First-principles data

- YAlO2S (P4mm), -3.6% biaxial strain in the (001) plane, other dimensions held: TASK median energy of the optical transitions 9.967 eV
- Pb$_{2}$RuTaO$_{6}$ (P4/mmm), -2% biaxial strain in the (110) plane: r²SCAN volume 12.7 Å³/atom
- C$_{5}$H$_{4}$N$_{2}$O$_{3}$S$_{2}$ (P$\bar{1}$): r2SCAN+rVV10 volume 10.6 Å³/atom; vs measured: volume = 11.38 Å³/atom (293 K, diffraction)
- Mn2Au3 (I4/mmm), +3% biaxial strain in the (001) plane: DFT-LDA volume 16.0 Å³/atom
- BeMg2Te3 (Cmc21): mBJ onset of strong absorption (10 per μm) 4.064 eV, reflectance at 589 nm 18.01 %, refractive index at 589 nm 2.475, extinction coefficient at 589 nm 0.000, extinction coefficient at 193 nm 2.427
- Ba$_{2}$CaTaO$_{6}$ (C2/m), -1% biaxial strain in the (001) plane: BLYP calculated band gap 0.00 eV
- MgLa$_{2}$Te$_{4}$ (R$\bar{3}$m): r2SCAN+D3(BJ) mean electron effective mass 0.55 m_e
- GdCoSn2 (Cmmm): GGA-PBEsol formation energy -0.50 eV/atom
- Ba2ZnAsBi (P21/m), -2% biaxial strain in the (010) plane: HSE calculated smallest direct gap 0.791 eV, energy relative to the unstrained cell 5.064 meV/atom, mean in-plane stress, positive in tension -1.109 GPa
- Cu$_{2}$HgSnSTe$_{3}$ (Cm), +1% uniaxial strain along [010]: HSE (remark: doubtful) calculated band gap 0.40 eV
- CsGaCl$_{3}$ (Fm$\bar{3}$m): DFT-LDA mean electron effective mass 0.29 m_e
- PtCu$_{2}$Al (P4/mmm): DFT-LDA formation energy -0.49 eV/atom
- Pb$_{3}$ZnS$_{4}$ (P4/mmm): GGA-PBEsol volume 23.7 Å³/atom
- GaB2As2Sb (Imm2), +0.5% biaxial strain in the (100) plane: GGA-PBEsol volume 17.7 Å³/atom
- Kr (Im$\bar{3}$m): TM calculated smallest direct gap 7.347 eV; vs measured: Kr (Fm-3m): band gap = 11.59 eV
- NbW$_{2}$Al$_{5}$ (P4/mmm): PET-MAD-S 1.6 (machine-learned potential) formation energy -0.11 eV/atom
- Al$_{7}$PSb$_{6}$ (I$\bar{4}$m2): GGA-PBEsol elastic constant C13 43.23 GPa, elastic constant C33 83.15 GPa, elastic constant C44 38.19 GPa, Poisson's ratio (Hill average) 0.276, Vickers hardness (empirical estimate) 4.561 GPa, longitudinal speed of sound in a polycrystal 4.912 km/s
- Ti$_{2}$Zr$_{2}$CN$_{3}$ (R$\bar{3}$m): GGA-PBEsol density of states within about 0.2 eV of the Fermi level 0.335 states/eV per atom
- BaZn$_{2}$Si (Cmcm): PET-OMat-S (machine-learned potential) formation energy -0.20 eV/atom
- USn$_{2}$ (Cmmm): HSE calculated band gap 0.00 eV
- Co$_{3}$PtAl$_{4}$ (Pmmm), on the lattice of Ru3PtAl4: DFT-LDA density of states within about 0.2 eV of the Fermi level 0.560 states/eV per atom, spin polarisation near the Fermi level 37.26 %, largest spin moment on one atom 0.474 μB
- LuNiGa$_{5}$ (P4/mmm), +4.5% biaxial strain in the (001) plane: HSE calculated band gap 0.00 eV
- C$_{16}$H$_{8}$N$_{2}$ (P$\bar{1}$), at 0.5 GPa: DFT-LDA calculated smallest direct gap 1.513 eV
- Li$_{3}$CuI$_{4}$ (Amm2): HSE calculated smallest direct gap 3.791 eV, hole mass (harmonic mean over directions) 0.868 m_e